Within SevenNet-l3i5 (machine-learned potential), ZnGePAs (I212121) (+2% uniaxial strain parallel to [010]) is found to have a volume of 22.0 Å³ per atom.

rock-salt SnS was studied in PET-OMAD-S (machine-learned potential), where its volume equals 23.6 Å³ per atom. In the lab, SnS (Fm-3m) shows a volume of 24.39 Å³/atom (diffraction).

Within DFT (r2SCAN), Cs2PbO3 (Cmcm) is found to have a volume of 22.6 Å³ per atom.

KHTa2O6 (R3) was studied in SevenNet-l3i5 (machine-learned potential), where its volume equals 14.8 Å³ per atom.

Within CHGNet 0.3.0 (machine-learned potential), FeNi2 (I4/mmm) is found to have a volume of 10.9 Å³ per atom.

SnSi5C6 (P3m1) (-1.6% equibiaxial strain in (0001)) was studied in DFT (PBEsol), where its volume equals 10.9 Å³ per atom.

BaMgTe2O7 (Ama2) (-3% uniaxial strain along [100]) was studied in DFT (PBE), where its volume equals 14.5 Å³ per atom. Measurements on unstrained BaMgTe2O7 (Ama2) find a volume of 14.04 Å³/atom (296 K, diffraction).

Within r²SCAN+rVV10, VS2 (P-3m1) is found to have a volume of 17.1 Å³ per atom.

Within DFT (PBE), A15 Mo3Ga (+1% equibiaxial strain in (001)) is found to have a volume of 15.5 Å³ per atom. When unstrained Mo3Ga (Pm-3n) is measured, the volume is 15.05 Å³/atom (35 K, diffraction).

BaTiGe (P4/nmm) was studied in DFT (r2SCAN), where its volume equals 32.6 Å³ per atom.

Within PET-OMAD-S (machine-learned potential), SiC (R3m) is found to have a volume of 10.8 Å³ per atom. Measurements on SiC (P3m1) find a volume of 10.35 Å³/atom (diffraction).

Within optB86b-vdW, TaNiAl2 (I-4m2) (-1.5% uniaxial strain parallel to [001]) is found to have a volume of 14.5 Å³ per atom.

Within MACE-MPA-0 (machine-learned potential), FeCoPt2B4 (Pm) (+0.8% biaxial strain in the (100) plane) (remark: doubtful: it relaxed to a cell whose proportions differ from the given one's by over 8%) is found to have a volume of 9.9 Å³ per atom.

Within CHGNet 0.3.0 (machine-learned potential), AlGa2P3 (I-4m2) is found to have a volume of 20.9 Å³ per atom.

Within PBE+U, cubic GeTiO3 is found to have a volume of 11.8 Å³ per atom.

Within PET-OMat-S (machine-learned potential), WCo7 (Pmm2) (+0.5% equibiaxial strain in (100)) is found to have a volume of 11.5 Å³ per atom.

Within DFT (PBE), TiV (P-6m2) is found to have a volume of 15.5 Å³ per atom.

AlNbO4 (Pnc2) was studied in DFT (PBEsol), where its volume equals 10.1 Å³ per atom.

Within DFT (PBE), wurtzite ZnO (P63mc) (+0.5% uniaxial strain parallel to [11-20]) is found to have a volume of 12.4 Å³ per atom. Measurements on unstrained ZnO (P63mc) find a volume of 11.90 Å³/atom (293 K, diffraction).

Within SevenNet-l3i5 (machine-learned potential), CdZn2In2O6 (R3m) (+1.6% biaxial strain in the (11-20) plane) is found to have a volume of 14.2 Å³ per atom.

Fe2Co2Pt3 (I4mm) was studied in EAM (force field) (remark: doubtful: it relaxed to a cell whose proportions differ from the given one's by over 8%), where its volume equals 12.4 Å³ per atom.

ordered GeS0.2Se0.2Te0.6 (Cm) was studied in DFT-LDA, where its volume equals 23.7 Å³ per atom.

rock-salt SnSe was studied in PET-OMat-S (machine-learned potential), where its volume equals 27.8 Å³ per atom. In experiments on SnSe (Fm-3m), the volume is 27.27 Å³/atom (diffraction).

ordered Ge0.25Si0.75 (Imm2) was studied in DFT (r2SCAN), where its volume equals 20.7 Å³ per atom.